First-principles data

Calculations on β-cristobalite-type GeO2 (space group I-42d, tetragonal) with evGW@r2SCAN yield a theoretical smallest direct gap of 8.144 eV. As measured, GeO2 (rutile, P42/mnm) has a band gap of 4.6 eV (single crystal, spectroscopic ellipsometry).
Calculations on ZrSc5C3 (space group Cm, monoclinic) with r2SCAN+rVV10 yield a formation energy of -0.66 eV per atom.
With MACE-MPA-0 (machine-learned potential), we obtain for Sc2AsSe (space group P4/mmm) a lowest optical phonon at the zone centre (negative if imaginary) of 88.16 cm⁻¹.
Calculations on ScPt2Zn3 (space group P6/mmm, hexagonal) with HSE yield a bulk modulus of 138 GPa.